At the r2SCAN level, CSiSn2 (P3m1, no. 156) (+1% [0001] uniaxial strain) shows a min. optical phonon freq. at Γ (imag. as negative) of 62.16 cm^-1.
At the PET-OMat-S (machine-learned potential) level, rhombohedral Bi (R-3m) (+3% uniaxial strain along [1-100], other dimensions held) (remark: without LO-TO splitting) shows a highest optical phonon frequency at Γ of 90 cm^-1. In the lab, unstrained Bi (A7, R-3m) shows a highest zone-centre phonon of 2.9 THz (A1g mode, pump-probe coherent phonon).
According to MACE-MPA-0+D3(BJ) (machine-learned potential), Br6CaRbSb (P312, no. 149) has a K0 of 12 GPa.
At the rSCAN level, AlCdIrRh (F-43m, no. 216) shows a density of states N(E) averaged over approximately EF ± 0.2 eV of 0.295 states/eV per atom and a mean Fermi speed of 7.900 10⁵ m/s.
At the PBEsol level, Al2InN3 (P3m1, no. 156) (+0.75% isotropic strain within the (10-10) plane) shows a total energy per atom referenced to zero strain of 1.422 meV atom⁻¹ and a mean in-plane stress (negative in compression) of 2.505 GPa.
According to HSEsol, At3CaNa (P63/mmc, no. 194) (under 1 GPa) has a computed direct band gap of 2.333 eV.
At the r2SCAN level, SiO2 (Cc) (+1.6% biaxial strain in the (010) plane, other dimensions held) shows an εs of 3.8. When unstrained SiO2 (amorphous) is measured, the static permittivity is 3.9 (298 K).
According to r2SCAN, BeHg3Te4 (P-43m, no. 215) (remark: doubtful) has an isotropic average of the lattice thermal conductivity tensor at 300 K of 1.176 W/(m·K) and a mean κ_lat of the monoisotopic crystal at T = 300 K of 1.179 W/(m·K).
At the PET-OMAD-S (machine-learned potential) level, Ga2PdPt3Y2 (P3m1, no. 156) shows a K0 of 127 GPa.
At the r2SCAN level, Bi3S12Sb3Sc2 (R3, no. 146) shows a mass density of 4.603 g/cc, an average nearest-neighbor distance of 2.531 Å, a lattice parameter a of 12.04 Å, a lattice parameter c of 12.64 Å, an average bond length from Bi to its 6 closest atoms of 2.870 Å and an average bond length from Sb to its 6 closest atoms of 2.857 Å.
According to HSE06, BNb2Ru6 (Fm-3m, no. 225) has a density of states N(E) averaged over approximately EF ± 0.2 eV of 0.262 states/eV per atom, a GH of 170.3 GPa, a Young's modulus E in the Hill approximation of 431.5 GPa, a second-order elastic constant C11 of 497.3 GPa, a second-order elastic constant C12 of 214.3 GPa and a second-order elastic constant C44 of 192.7 GPa.
According to LAK, AcCsSeTe (R3m, no. 160) has an enthalpy of formation of -1.87 eV/atom.
According to HSEsol, GaN (P42/mnm, no. 136) (under 12 GPa) has a computed direct band gap of 3.505 eV. When GaN (P63mc) at ambient pressure is measured, the band gap is 3.4 eV (bulk).
At the PET-OMat-S (machine-learned potential) level, Cd6SSe4Te (Cm, no. 8) shows a V/N of 30.2 Å³ per atom.
At the r2SCANh level, Ga3P2Sb (P-4m2, no. 115) (using the Al3P2Sb cell parameters) shows a computed direct band gap of 1.229 eV. As measured, Ga3P2Sb (alloy, F-43m) has a band gap of 1.7 eV (film, spectroscopic ellipsometry).
At the r2SCAN level, AlCuSe2 (P42/m, no. 84) (remark: without LO-TO splitting) shows a highest optical phonon frequency at Γ of 434 cm^-1.
At the r2SCAN level, BClMg2N2 (C2/c, no. 15) shows a computed band gap Eg of 4.04 eV.
At the GLLB-SC level, AsBa4ClSe2 (P2/m, no. 10) shows a mh* (harmonic average over directions) of 0.582 m_0.
At the PBEsol level, Ti4B2PSe (P-6m2) shows a density of states N(E) averaged over approximately EF ± 0.2 eV of 0.565 states/eV per atom, a GH of 96.91 GPa, a Young's modulus E in the Hill approximation of 241.7 GPa, a second-order elastic constant C11 of 237.3 GPa, a second-order elastic constant C12 of 101.7 GPa and a second-order elastic constant C13 of 116.1 GPa.
At the LAK level, AsSc2Te (R-3m, no. 166) shows a V/N of 23.8 Å³ per atom.
According to rSCAN, Br2I2ORbTa (C2, no. 5) (remark: doubtful: it includes the strain energy of another functional's geometry) has a mixing energy relative to RbTaOBr4 and RbTaOI4 in the C2 structure of -0.155 meV atom⁻¹.
At the r2SCAN+D3(BJ) level, BrCl3Sn (Pmn21, no. 31) (under 4.5 GPa) shows a V/N of 25.4 Å³ per atom.
According to HSE06, AlBP2 (P-4m2, no. 115) has a computed band gap Eg of 1.43 eV.
At the PBEsol level, ordered CdS0.6Se0.4 (Immm, no. 71) shows a mass density of 6.548 g/cc, an average nearest-neighbor distance of 2.708 Å, a lattice parameter a of 3.871 Å, a cell length b of 5.502 Å, a lattice parameter c of 19.44 Å and a ⟨d⟩ from the Cd site to its 6 NNs of 2.746 Å.
At the r2SCAN level, CaSi3Zn (I4mm, no. 107) shows a mass density of 3.442 g/cc, an average nearest-neighbor distance of 2.595 Å, a lattice parameter a of 4.409 Å, a lattice parameter c of 9.418 Å and a ⟨d⟩ from the Zn site to its 5 NNs of 2.491 Å.
According to MACE-MPA-0 (machine-learned potential), CSiV2 (Pmn21, no. 31) has a K0 of 172 GPa.
According to SevenNet-l3i5 (machine-learned potential), LuRu2 (Fd-3m, no. 227) has a K0 of 170 GPa.
According to Stillinger-Weber (force field), Cd3ZnS3Se (P3m1) (remark: without LO-TO splitting) has a highest optical phonon frequency at Γ of 440 cm^-1.
According to M06-SX, AlAsIn2P2 (I-4m2, no. 119) has a computed band gap Eg of 1.83 eV.
According to rVV10, AuPS2 (Pm, no. 6) has a V/N of 22.8 Å³ per atom.
According to HSE06, LaSbSn2 (P4/mmm, no. 123) has an enthalpy of formation of -0.61 eV/atom.
At the rMS-RPBEl level, Cu5Ta (P4/mmm, no. 123) shows a V/N of 12.6 Å³ per atom.